## W3Ge2Si4 [Fmm2], -1.2% uniaxial strain along [010]
PBEsol results
V/N: 13.8 Å³ per atom

## cubic perovskite strontium cobaltite [Pm3̄m, no. 221], (111) biaxial strain, ε = +2%
PBEsol results
V/N: 11.1 Å³ per atom
measured: unstrained SrCoO3 (Pm-3m): volume 11.23 Å³/atom (diffraction)

## AlB₇N₈ [Imm2, no. 44], under 4 GPa pressure
LDA results
V/N: 8.3 Å³ per atom

## Bi₂FeAlO₆ [R3, no. 146], +3% uniaxial strain parallel to [0001]
MACE-MPA-0 (machine-learned potential) results
V/N: 12.7 Å³ per atom

## LaNd₃Zr₄O₁₄ [R3̄m, no. 166], (112̄0) biaxial strain, ε = -3%
CHGNet 0.3.0 (machine-learned potential) results
V/N: 13.9 Å³ per atom

## Fe2Pt2PdNi [Cm]
EAM (force field) results
V/N: 12.8 Å³ per atom

## SnCdO2 [P4mm], at 1 GPa
rev-vdW-DF2 results
V/N: 18.3 Å³ per atom

## HfZr2MoC2N2 [Cm], +1.5% biaxial strain in the (001) plane
MACE-MPA-0 (machine-learned potential) results
V/N: 12.4 Å³ per atom

## LiCu₂F₅ [Cmcm, no. 63], -1.2% uniaxial strain parallel to [001]
MACE-MPA-0 (machine-learned potential) results
V/N: 12.7 Å³ per atom

## D019 V₃Sn, under 8 GPa pressure
PET-OMat-S (machine-learned potential) results
V/N: 14.8 Å³ per atom
measured: V3Sn (P63/mmc) at ambient pressure: volume 15.99 Å³/atom (diffraction)

## ordered In₀.₂₅Ga₀.₇₅P [Cm, no. 8], (100) biaxial strain, ε = +2.4%
PBE results
V/N: 23.2 Å³ per atom

## ordered NiGe₀.₂₅Si₀.₇₅ [P2₁, no. 4], under 10 GPa pressure
SevenNet-l3i5 (machine-learned potential) results
V/N: 11.3 Å³ per atom

## CsCl-type cesium bromide [Pm3̄m, no. 221], under 2 GPa pressure
PBEsol+D3 results
V/N: 34.2 Å³ per atom

## ordered Ba₀.₅Sr₀.₅Zr₀.₅Hf₀.₅O₃ [Pmmm, no. 47]
PBEsol results
V/N: 14.2 Å³ per atom

## palladium ditelluride [P3̄m1, no. 164], under 2 GPa pressure
CHGNet 0.3.0 (machine-learned potential) results
V/N: 24.3 Å³ per atom
measured: PdTe2 (P-3m1) at ambient pressure: volume 23.90 Å³/atom (113 K, diffraction)

## MnCo2Pt [Pmm2]
PET-OMat-S (machine-learned potential) results
V/N: 12.8 Å³ per atom

## Ni₂ZnTi [Fm3̄m, no. 225]
PBEsol results
V/N: 12.1 Å³ per atom

## ordered Zr₀.₅Ti₀.₅Si₂ [Pmmn, no. 59], (010) biaxial strain, ε = +1%
SevenNet-0 (machine-learned potential) results
V/N: 15.9 Å³ per atom

## L12 lanthanum tristannide [Pm3̄m, no. 221]
LDA results
V/N: 25.9 Å³ per atom
measured: volume 27.34 Å³/atom (diffraction)

## tantalum dioxyfluoride [P4/mmm, no. 123]
PBEsol results
V/N: 15.2 Å³ per atom

## In2TeP [Imma], at 8 GPa
PBE+D3(BJ) results
V/N: 22.3 Å³ per atom

## TiRuSi [Pnma, no. 62]
PBE results
V/N: 14.6 Å³ per atom
measured: TiRuSi (Ima2): volume 14.16 Å³/atom (diffraction)

## ordered Zr₀.₇₅Ti₀.₂₅O₂ [I4̄2m, no. 121]
MACE-MPA-0 (machine-learned potential) results
V/N: 11.5 Å³ per atom

## wurtzite zinc(II) selenide [P6₃mc, no. 186]
PBE results
V/N: 23.7 Å³ per atom
measured: volume 22.39 Å³/atom (diffraction)

## magnesium silicon nitride [R3m, no. 160]
PET-OMAD-S+D3(BJ) (machine-learned potential) results
V/N: 10.6 Å³ per atom

## defect chalcopyrite mercury gallium selenide
r²SCAN+rVV10 results
V/N: 25.6 Å³ per atom

## LiAlPb₂O₆ [P4/mmm, no. 123]
PBE results
V/N: 14.6 Å³ per atom

## C14 ScOs₂
PET-MAD-S 1.6 (machine-learned potential) results
V/N: 16.5 Å³ per atom

## AuCuSn₈ [C222, no. 21], +0.5% uniaxial strain parallel to [010]
PBE results
remark: doubtful: the k-mesh, or the interpolation on it, may be too coarse
V/N: 25.5 Å³ per atom

## Cs₂RbI₃ [I4/mmm, no. 139]
PBE results
V/N: 59.2 Å³ per atom

## Ru2Co [P63/mmc]
PBEsol results
V/N: 12.4 Å³ per atom

## ordered Sc₀.₆In₀.₄N [I4/mmm, no. 139], (001) biaxial strain, ε = +1%
r²SCAN+D3(BJ) results
V/N: 11.9 Å³ per atom